Simulation summary

Formula; Symmetry; Case; Functional; Remark; Result; measured
Ta4GaSn2C2; No. 194; -; a learned potential, on a structure that the potential relaxed and DFT didn't; -; "MLIP-relaxed volume (no DFT relaxation) 16.44 Å3/atom; energy of formation ΔE_f from a machine-learned interatomic potential at the geometry optimized with that potential rather than DFT -0.439 eV atom⁻¹; MLIP energy above competing phases (MLIP-relaxed structure, no DFT relaxation) 78 meV/atom"; -
LiNiCuZnSb2; No. 160; -; r2SCAN+rVV10; -; K_0 87 GPa; -
Si39C41; No. 6; -; r2SCAN meta-GGA; -; volume 10.2 Å3/atom; -
MgZn3Te4; No. 215; (211) surface plane; r2SCAN meta-GGA; -; γ_surf 0.48 J m-2; -
SnGe25Si14; No. 81; (100) surface plane; r2SCAN meta-GGA; -; valence band maximum below the vacuum level 4.70 eV; -
Ti3NbN5; Cmcm; -; r2SCAN meta-GGA; -; net magnetization 0.00 μB per atom; -
YHfAu6; P21/m; (120) surface; the study of adsorption in HSE06+D4 (starting from r2SCAN's structures); -; O adsorption energy (HSE06+D4) -0.89 eV; -
ZnInAl4As5Te; No. 7; -; r2SCAN meta-GGA; -; formation energy per atom -0.55 eV atom⁻¹; -
MgCd2O3; No. 36; (110) surface plane; r2SCAN meta-GGA; -; γ_surf 1.12 J m-2; -
Th2CuAl; No. 38; -; r2SCAN meta-GGA; -; formation energy per atom -0.20 eV atom⁻¹; -
TlNb2S4; No. 166; -; r2SCAN+rVV10; -; volume 20.9 Å3/atom; -
NbPt; No. 123; -; r2SCAN meta-GGA; -; net magnetization 0.00 μB per atom; -
Fe3NiAl4; No. 51; (102) surface plane; r2SCAN meta-GGA; -; γ_surf 2.41 J m-2; -
Hg26SiCS26; F-43m; no spin; HSEsol; -; formation energy per atom -0.19 eV atom⁻¹; -
NaCuSnTeSe; Pnma; -; r2SCAN meta-GGA; -; volume 25.5 Å3/atom; -
K2BaOTe; No. 74; I_Te center; a hydrogen-like model (on r2SCAN's band mass); a hydrogen-like estimate; "donor transition level below the conduction band minimum 0.02 eV; ionisation energy of the defect's deepest level with respect to the closer band edge 0.02 eV"; -
MgZr7Al6; No. 187; -; r2SCAN meta-GGA; -; formation energy per atom -0.44 eV atom⁻¹; -
Rb2CdO2; No. 8; non-spin-polarized; r2SCAN meta-GGA; -; volume 23.0 Å3/atom; -
Ag2HgSnTe4; No. 111; -; DFT (PBEsol); -; formation energy per atom -0.08 eV atom⁻¹; -
ZnGa2SnN4; No. 7; -; r2SCAN meta-GGA; -; K_0 174 GPa; -
TcSi15N32; No. 148; -; r2SCAN meta-GGA; -; "maximum local magnetic moment 1.70 μ_B; magnetization 0.00 T; energy change from FM to the most stable non-FM ordering -2 meV per magnetic atom"; -
Co7Ni; P-6m2; -; r2SCAN meta-GGA; -; calculated energy gap 0.00 eV; -
Sr3AsBr3; No. 221; -; r2SCAN meta-GGA; -; "density 3.92 g/cm³; energy relative to competing phases -16 meV/atom; cohesive energy per atom 3.86 eV atom⁻¹"; -
Zn24Se6S17; Pm; (010) surface; r2SCAN meta-GGA; -; γ_surf 0.45 J m-2; -
Y4Mg3Si2; No. 10; (10-2) surface plane; r2SCAN meta-GGA; -; electron work function 3.04 eV; -
CaIn2P2; No. 166; -; HSE06+D3; -; volume 23.6 Å3/atom; CaIn2P2 (P63/mmc): volume = 24.39 Å³/atom (90 K, diffraction)
Zr3SnO7; Pmmn; -; r2SCAN meta-GGA; -; clamped-ion permittivity ε_∞ computed with the r2SCAN functional 5.77; -
Ti2Ga5Ge; No. 129; -; r2SCAN meta-GGA; -; net magnetization 0.00 μB per atom; -
PdBi2; No. 205; -; r2SCAN meta-GGA; -; K_0 80 GPa; -
CaAg2Te2; No. 164; -; r2SCAN+rVV10; -; net magnetization 0.00 μB per atom; -
InS; No. 58; -; r2SCAN meta-GGA; -; net magnetization 0.00 μB per atom; -
LaY5NiCuGe4; P2/c; -; r2SCAN meta-GGA; -; formation energy per atom -0.74 eV atom⁻¹; -